First-principles data

With SevenNet-0 (machine-learned potential), we obtain for LiAlSn2O6 in P4/mmm a mean atomic volume of 13 A^3/atom.
In experiments on ZrPdSn (F-43m), the volume is 21.05 Å³/atom (diffraction). Calculations on ZrPdSn in F-43m with GGA-PBE (remark: doubtful: the cell isn't fully relaxed) yield a mean atomic volume of 22 A^3/atom.